Simulation summary

Calculations on niobium molybdenum oxide (Nb2MoO8) (Cmm2) (-1.2% uniaxial strain along [010]) with HSE06 yield a lattice constant a of 3.776 Å, a lattice constant b of 20.24 Å, a lattice constant c of 3.965 Å, a density of 4.491 g/cm³ and a mean transverse strain of 0.375 %.
Calculations on hafnium titanium oxide (HfTi3O8) (Cm) (-2% biaxial strain in the (100) plane) with r2SCAN yield a lattice constant a of 10.79 Å, a lattice constant b of 3.768 Å, a lattice constant c of 7.503 Å, a density of 5.221 g/cm³, a mean distance to the nearest neighbour of 1.922 Å and a shortest distance from Hf to its first shell of neighbours of 1.972 Å.
Calculations on PbGe3C2 (P3m1) (-2.25% biaxial strain in the (11-20) plane) with r2SCAN yield a lattice constant a of 3.625 Å, a lattice constant c of 8.973 Å, a density of 7.173 g/cm³, a mean distance to the nearest neighbour of 2.034 Å, a shortest distance from Ge to its first shell of neighbours of 1.929 Å and a longest distance from Ge to its first shell of neighbours of 2.200 Å.
With r2SCAN, we obtain for Ca3YNP2 (Immm) (-0.75% uniaxial strain along [001]) a lattice constant a of 4.569 Å, a lattice constant b of 4.603 Å, a lattice constant c of 14.76 Å, a density of 3.051 g/cm³, a mean distance to the nearest neighbour of 2.524 Å and a shortest distance from N to its first shell of neighbours of 2.285 Å.
With PBEsol, we obtain for ZrMn2Pd9 (P4/mmm) a lattice constant a of 3.904 Å, a lattice constant c of 11.62 Å, a density of 10.86 g/cm³, a mean distance to the nearest neighbour of 2.725 Å, a shortest distance from Pd to its first shell of neighbours of 2.702 Å and a longest distance from Pd to its first shell of neighbours of 2.790 Å.
With PBEsol, we obtain for LaMn2Si2N (Cmmm) (-0.5% uniaxial strain along [100]) a lattice constant a of 5.555 Å, a lattice constant b of 5.596 Å, a lattice constant c of 5.331 Å, a density of 6.392 g/cm³, a mean distance to the nearest neighbour of 2.239 Å and a shortest distance from N to its first shell of neighbours of 1.971 Å.
Calculations on scandium oxide (ScO2) (C2/m) (+2.4% biaxial strain in the (001) plane) with HSE06 yield a lattice constant a of 6.710 Å, a lattice constant b of 3.444 Å, a lattice constant c of 5.609 Å, a density of 3.963 g/cm³, a mean distance to the nearest neighbour of 1.860 Å and a shortest distance from O to its first shell of neighbours of 1.430 Å.
With HSE06, we obtain for silver aluminum titanium selenide (AgAlTiSe4) (I-4) a lattice constant a of 5.908 Å, a lattice constant c of 10.71 Å, a density of 4.431 g/cm³ and a mean distance to the nearest neighbour of 2.432 Å.
Calculations on NiAuIn (Imma) with r2SCAN yield a lattice constant a of 5.541 Å, a lattice constant b of 6.645 Å, a lattice constant c of 5.981 Å, a density of 11.18 g/cm³, a mean distance to the nearest neighbour of 2.629 Å and a shortest distance from Au to its first shell of neighbours of 2.629 Å.
In experiments on C3H6N10O3 (P1), a = 3.994, b = 6.999, c = 7.979 Å (single crystal, 296 K, single-crystal XRD, on the paper's own axes). With r2SCAN+D3(BJ), we obtain for C3H6N10O3 (P1) (at 8 GPa) (remark: doubtful) a lattice constant a of 3.743 Å and a longest distance from O to its first shell of neighbours of 1.264 Å.
With PBEsol, we obtain for FeMnPtPd2Ni3 (Pm) a lattice constant a of 4.546 Å, a lattice constant b of 2.663 Å, a lattice constant c of 8.556 Å, a density of 11.35 g/cm³, a mean distance to the nearest neighbour of 2.542 Å and a β of the conventional cell of 101.1 °.
Calculations on Ti3NbC2N2 (R-3m) with r2SCAN yield a lattice constant a of 3.060 Å, a lattice constant c of 30.00 Å, a density of 5.907 g/cm³, a mean distance to the nearest neighbour of 2.145 Å, a shortest distance from Ti to its first shell of neighbours of 2.135 Å and a longest distance from Ti to its first shell of neighbours of 2.176 Å.
Calculations on Nb5Ni (Cmmm) (+1% uniaxial strain along [001]) with r2SCAN yield a lattice constant a of 4.556 Å, a lattice constant b of 13.26 Å, a lattice constant c of 3.332 Å, a density of 8.632 g/cm³, a mean distance to the nearest neighbour of 2.724 Å and a shortest distance from Nb to its first shell of neighbours of 2.723 Å.
In experiments on Fe3Sn (P63/mmc), a = 5.462, c = 4.349 Å (powder XRD). With PBEsol, we obtain for Fe3Sn intermetallic (P63/mmc) a lattice constant a of 5.351 Å, a lattice constant c of 4.254 Å, a density of 9.012 g/cm³, a mean distance to the nearest neighbour of 2.499 Å, a shortest distance from Fe to its first shell of neighbours of 2.440 Å and a longest distance from Fe to its first shell of neighbours of 2.912 Å.
Calculations on strontium copper nickel phosphide (SrCuNiP2) (F222) (I-4m2 order) with r2SCAN yield a lattice constant a of 5.719 Å, a lattice constant b of 5.721 Å, a lattice constant c of 9.688 Å, a density of 5.696 g/cm³ and a mean distance to the nearest neighbour of 2.503 Å.
With r2SCAN, we obtain for yttrium lutetium chromium oxide (YLuCr2O8) (I-4m2) (no spin) a lattice constant a of 7.069 Å, a lattice constant c of 6.223 Å, a density of 5.296 g/cm³ and a mean distance to the nearest neighbour of 1.798 Å.